First-principles data

Calculations on ordered W0.375Mo0.625N [P-3m1, trigonal] (at p = 3 GPa) with DFT (PBEsol) yield a cell volume per atom of 9.8 Å³/atom.
Calculations on CsCl-type VRu with DFT (PBE) yield a cell volume per atom of 13.6 Å³/atom. In the lab, VRu (Pm-3m) shows a volume of 13.37 Å³/atom (diffraction).
Calculations on SiO2 [P6322] with non-SCC DFTB (tight binding) yield a cell volume per atom of 14.7 Å³/atom. As measured, SiO2 (P3221) has a volume of 12.55 Å³/atom (diffraction).
With PBE+D3(BJ), we obtain for SbVSe4 [P-6m2, hexagonal] ((0001)-plane biaxial strain: +1%) a cell volume per atom of 22.5 Å³/atom.
Calculations on SrMgCuBi2 [P3m1] with MACE-MPA-0 (machine-learned potential) yield a cell volume per atom of 30.1 Å³/atom.
Calculations on CdMn3Te4 (cadmium manganese telluride) [P-3m1, trigonal] (at p = 6 GPa) with DFT (PBE) yield a cell volume per atom of 22.4 Å³/atom.
With r2SCAN meta-GGA, we obtain for LaScAl2O6 [Imm2] (+0.5% uniaxial strain along [001]) a cell volume per atom of 10.3 Å³/atom.
With r2SCAN meta-GGA, we obtain for stannite Cu2ZnGeSe4 a cell volume per atom of 21.8 Å³/atom. Measurements on it find a volume of 21.73 Å³/atom (diffraction).
With DFT (PBEsol), we obtain for Li4Hf2SiGeO10 [P-4m2] a cell volume per atom of 11.0 Å³/atom.
Calculations on Ta5Al2C3 (tantalum aluminum carbide) [R-3m, rhombohedral] with DFT (PBE) yield a cell volume per atom of 13.8 Å³/atom.
With DFT-LDA, we obtain for B1 HfN a cell volume per atom of 11.1 Å³/atom. When it is measured, the volume is 11.53 Å³/atom (diffraction).
Calculations on B2 TiRu [Pm-3m] (at 1.5 GPa) with DFT (PBE) yield a cell volume per atom of 14.6 Å³/atom. Experiment gives TiRu (Pm-3m) at ambient pressure a volume of 14.47 Å³/atom (diffraction).
With SCAN, we obtain for the Ir-Sn compound IrSn2 [Fm-3m, cubic] a cell volume per atom of 20.8 Å³/atom. Experiment gives it a volume of 21.22 Å³/atom (diffraction).
With PET-OMat-S (machine-learned potential), we obtain for the Ru-Ir-Co compound Ru3Ir2Co [P-3m1, trigonal] (under uniaxial strain of +1.5% in the [0001] direction) a cell volume per atom of 13.8 Å³/atom.
Calculations on NaTi3Se6 (sodium titanium selenide) [P-3m1, trigonal] with DFT-LDA yield a cell volume per atom of 20.3 Å³/atom.
Calculations on SnZnS2 (tin zinc sulfide) [P4mm, tetragonal] with rev-vdW-DF2 yield a cell volume per atom of 22.4 Å³/atom.
With SevenNet-l3i5 (machine-learned potential), we obtain for Al3As2Sb [Cm, monoclinic] a cell volume per atom of 26.1 Å³/atom.
With PET-OMat-S (machine-learned potential), we obtain for Ti3C2 [R3m] (+2% biaxial strain in the (0001) plane) a cell volume per atom of 12.6 Å³/atom.
Calculations on HfTiO4 [P2/c] (-1% uniaxial strain along [001]) with DFT (PBE) yield a cell volume per atom of 11.3 Å³/atom.
With DFT (PBEsol), we obtain for Ta3VO10 (tantalum vanadium oxide) [Amm2, orthorhombic] ((001)-plane biaxial strain: +1.6%) a cell volume per atom of 16.6 Å³/atom.
Calculations on Ag3Cu3SnSb (silver copper tin antimonide) [Pmm2, orthorhombic] with PET-OMat-S (machine-learned potential) yield a cell volume per atom of 17.3 Å³/atom.
With DFT (PBEsol), we obtain for ordered Cd0.5Zn0.5S [P3m1, trigonal] a cell volume per atom of 21.9 Å³/atom.
Calculations on rock-salt SrTe (under uniaxial strain of +2.4% in the [001] direction) with DFT (PBE) yield a cell volume per atom of 38.7 Å³/atom.
Calculations on the Mg-Co-Au compound MgCoAu [Amm2, orthorhombic] (at p = 5 GPa) with DFT (PBE) yield a cell volume per atom of 15.1 Å³/atom.